* tetragonal TaNa2CsS4 (space group I-42m), (100) facet, 10.8 Å film: GGA-PBEsol specific surface energy 0.25 J m⁻²
* hexagonal LaBr3 (space group P63/m), O substituting for Br, 16.7% O: r²SCAN net spin magnetic moment per cell 1 μ_B, largest on-site spin moment 0.399 μ_B
* rhombohedral VCr3InTe8 (space group R3m), neutral missing tellurium atom (next to 3 Cr), 26-atom cell, from the pure elements: r²SCAN energy of formation 1.70 eV
* rhombohedral BaGe7P12 (space group R-3), antimony on the germanium site (6-fold site), 1 in 14: mBEEF calculated largest spacing between adjacent energy levels near the Fermi level 1.042 eV, calculated energy gap between occupied and unoccupied states 0.000 eV; vs observed: undoped BaGe7P12 (R-3): band gap 1.6 eV (powder, diffuse reflectance)
* tetragonal Cu5Ni4 (space group I4/mmm), (101) facet, 9.5 Å film: PET-OMat-S (machine-learned potential) specific surface energy 2.07 J m⁻²
* orthorhombic AlIn2Sb3 (space group Imm2), (010) facet, 20.3 Å film: r²SCAN conduction band minimum below the vacuum level 3.84 eV
* trigonal PtTiSTe3 (space group P3m1), nitrogen on the sulfur site, 1 in 4: MS-B86bl near-Fermi-level density of states (DOS, window half-width ≈ 0.4 eV) 0.336 states/eV per atom, net spin magnetic moment per cell 0.000 μ_B, largest on-site spin moment 0.000 μ_B
* trigonal Al2Pd4Mg3 (space group P-3m1), (10-10) facet, 11.3 Å film: HSE03 calculated band-gap energy 0.00 eV
* Cs3CdH5 (space group I4/mcm), neutral H vacancy (6-fold site), 36-atom cell: GGA-PBEsol net spin magnetic moment per cell 1 μ_B, largest on-site spin moment 0.025 μ_B
* perovskite TiYO3: r2SCAN+D3(BJ)-ATM calculated largest spacing between adjacent energy levels near the Fermi level 3.173 eV, calculated energy gap between occupied and unoccupied states 0.139 eV; vs observed: band gap 1.0 eV (orthorhombic perovskite, Mott gap)
* tetragonal Sn6ScCa (space group P4/mmm): r²SCAN near-Fermi-level density of states (DOS, window half-width ≈ 0.4 eV) 0.426 states/eV per atom
* VMoRu (space group P4/nmm), (001) surface, 9.2 Å film: r2SCAN+SOC calculated band-gap energy 0.00 eV